Computed values

| formula | space group | case | functional | remark | result | experiment |
|---|---|---|---|---|---|---|
| 3R-CuYO2 | - | (11-20) surface plane, 5.3-Å-thick slab | DFT-PBEsol | - | mean distance to the closest neighbouring atom 1.891 Å; distance between the top and bottom atomic planes of the slab 3.277 Å; minimum nearest-neighbour distance 1.792 Å | - |
| Ti | Fm-3m | - | spline MEAM (force field) | - | volume per atom 17.8 Å³ per atom | Ti (P63/mmc): volume 17.66 Å³/atom (diffraction) |
| orthorhombic Ta2WSi6 | No. 21 | - | SevenNet-0 (machine-learned potential) | without LO-TO splitting | highest optical phonon frequency at Γ 376 cm-1 | - |
| rock-salt AgCl | Fm-3m | (001) surface, 16.9 Å film | PBE+D3 | - | ionization energy 5.54 eV | AgCl (Fm-3m): ionisation energy 6 eV (photoemission threshold) |
| hexagonal LaCu2 | No. 191 | (10-11) surface plane, 13.2-Å-thick slab | AM05 | - | electronic density of states near the Fermi level (within about 0.2 eV) 0.729 states/eV per atom | - |
| GeSi2N4 | Imma | neutral Ge vacancy, 56-atom cell, from the pure elements | DFT-r2SCAN | - | E_form 6.77 eV | - |
| tetragonal Ga2AlPAs2 | No. 119 | (1 0 0) surface plane, 7.9-Å-thick slab | DFT-PBEsol | - | mean distance to the closest neighbouring atom 2.389 Å; distance between the top and bottom atomic planes of the slab 6.526 Å; minimum nearest-neighbour distance 2.324 Å | - |
| trigonal Ca3LaSn2 | No. 164 | - | DFT-PBE | - | electronic density of states near the Fermi level (within about 0.4 eV) 0.545 states/eV per atom | - |
| monoclinic Fe5Ni2 | No. 12 | (1 0 0) surface plane, 4.1-Å-thick slab | MACE-MPA-0 (machine-learned potential) | - | surface energy σ 2.11 J m-2 | - |
| NaI | - | film with its surfaces parallel to the (110) planes, ~11 Å thick, outermost Na replaced by Ag | DFT-PBEsol | - | calculated E_g 1.74 eV | - |
| beta-Co | - | Mn_{Co}, 1/27 substitution | SevenNet-l3i5 (machine-learned potential) | - | energy of substitution 0.56 eV | - |
| monoclinic ordered In0.2Ga0.6Al0.2As | No. 8 | (0 1 0) surface plane, 4.1-Å-thick slab | DFT-PBE | - | surface energy σ 0.45 J m-2 | - |
| tetragonal WGeSi | No. 107 | (1 1 0) surface plane, 9.2-Å-thick slab | DFT-PBEsol | - | surface energy σ 2.22 J m-2 | - |
| orthorhombic GaAl2N3 | No. 36 | S_{N} (next to 2 Al and 2 Ga), 1/18 substitution | PET-OMat-S (machine-learned potential) | - | energy of substitution 2.05 eV | - |
| rock-salt PbSe | No. 225 | Bi_{Pb}, 6.25% Bi doping | DFT-PBE | - | cell length a 6.209 Å; average bond length at the dopant site (6 nearest neighbors) 3.036 Å; ΔV/V (per-atom volumes) -0.239 % | - |
| monoclinic ordered Ga0.5Al1.5O3 | No. 8 | neutral Va_{Al} (site 1 of 3), 30 atoms per supercell, pure elements as reference | DFT-PBEsol | doubtful: it includes the strain energy of another functional's geometry | E_form 12.11 eV | - |